ordered CuTa0.5Nb0.5O3 in R3 by PBE -> volume per atom 11.3 Å^3/atom
SiO2 (silicon(IV) oxide) in Pna21, -1.5% (001) biaxial strain by PBE -> volume per atom 15.0 Å^3/atom; vs expt.: unstrained SiO2 (P3221): volume 13.03 Å³/atom (diffraction)
InBP2 in P3m1, uniaxial strain ∥ [0001]: +3% by MACE-MPA-0 (machine-learned potential) -> volume per atom 18.1 Å^3/atom
MgO (magnesium monoxide), -2.4% (001) biaxial strain by PBE -> volume per atom 9.3 Å^3/atom; vs expt.: unstrained MgO (Fm-3m): volume 9.33 Å³/atom (298 K, diffraction)
ordered Cd0.5Hg0.5S0.5Te0.5 in P3m1 by PET-OMat-S+D3(BJ) (machine-learned potential) -> volume per atom 30.2 Å^3/atom
CuAlCl4 (cuprous aluminum chloride) in Cmmm, external pressure of 6 GPa by PBEsol -> volume per atom 17.8 Å^3/atom; vs expt.: CuAlCl4 (Pna21) at ambient pressure: volume 25.06 Å³/atom (293 K, diffraction)
A15 triniobium germanide by r²SCAN -> volume per atom 17.0 Å^3/atom; vs expt.: volume 17.25 Å³/atom (diffraction)
ordered W0.5Mo0.5S1.5Se0.5 in P3m1, uniaxial strain ∥ [0001]: -1.2% by PBE+D3(BJ) -> volume per atom 17.7 Å^3/atom
NaCl-type lanthanum monoantimonide by vdW-DF-cx -> volume per atom 34.0 Å^3/atom; vs expt.: volume 34.35 Å³/atom (diffraction)
BaCaTi2O6 in Fm-3m by r²SCAN -> volume per atom 12.1 Å^3/atom
B2 CuZr by PBEsol -> volume per atom 16.8 Å^3/atom
orthorhombic silicon(IV) selenide in Ibam, +1.5% (001) biaxial strain by r2SCAN+rVV10 -> volume per atom 28.7 Å^3/atom; vs expt.: unstrained SiSe2 (Ibam): volume 28.28 Å³/atom (diffraction)
In2GaAlO6 in R3 by PBEsol -> volume per atom 10.9 Å^3/atom
ordered TlCl0.5Br0.5 in Imma by PBEsol -> volume per atom 33.3 Å^3/atom
ordered PbSe0.25Te0.75 in R-3m, -1.2% (0001) biaxial strain by CHGNet 0.3.0 (machine-learned potential) -> volume per atom 34.0 Å^3/atom
In4NP3 in R3m, uniaxial strain ∥ [1-100]: -1% by MACE-MPA-0+D3(BJ) (machine-learned potential) -> volume per atom 23.0 Å^3/atom
Fe2Co2PtNi7 in Pmm2, +1.5% (001) biaxial strain by PET-OMat-S (machine-learned potential) -> volume per atom 11.5 Å^3/atom
RhCuAl2 in P4mm, +1% (001) biaxial strain by PET-MAD-S 1.6 (machine-learned potential) -> volume per atom 13.8 Å^3/atom
CuAu-I Ga0.5Al0.5As, uniaxial strain ∥ [001]: +1% by PET-OMat-S (machine-learned potential) -> volume per atom 23.8 Å^3/atom
Heusler MnCo2Ge, external pressure of 8 GPa by CHGNet 0.3.0 (machine-learned potential) -> volume per atom 11.4 Å^3/atom
Mg17Eu2Ru4 in I-42m by PBE+U -> volume per atom 22.1 Å^3/atom
Hf2TaS3Se3 in P3m1, -1.2% biaxial strain in the (0001) plane by PBE+D3(BJ) -> volume per atom 21.4 Å^3/atom
Ir2Pt2GeSi in P3m1 by PBE -> volume per atom 15.7 Å^3/atom
CoPtNi4Cu2 in P3m1 by CHGNet 0.3.0 (machine-learned potential) -> volume per atom 11.9 Å^3/atom
Ba2AlSbO6 in P4/mmm by r²SCAN -> volume per atom 12.9 Å^3/atom
GeSi2N4 in Pm, +3% (001) biaxial strain by PET-MAD-S 1.6 (machine-learned potential) -> volume per atom 11.4 Å^3/atom
ordered Hf0.5Zr0.5NiSn in R3m, +1.5% (11-20) biaxial strain by PBE -> volume per atom 19.6 Å^3/atom
ordered Al0.5Ga0.5N in P-6m2 by PBE+D3(BJ) -> volume per atom 15.1 Å^3/atom
β-quicksilver by PET-MAD-S 1.6 (machine-learned potential) (remark: doubtful: it relaxed to a cell whose proportions differ from the given one's by over 8%) -> volume per atom 27.0 Å^3/atom; vs expt.: Hg (P21/c): volume 45.13 Å³/atom (diffraction)
SnSiGe2 in Cm by r²SCAN -> volume per atom 24.7 Å^3/atom
Zn3Sn in I4/mmm by PET-OMat-S (machine-learned potential) -> volume per atom 18.8 Å^3/atom
ordered Zn0.875Cd0.125S in P3m1 by MACE-MPA-0 (machine-learned potential) -> volume per atom 21.0 Å^3/atom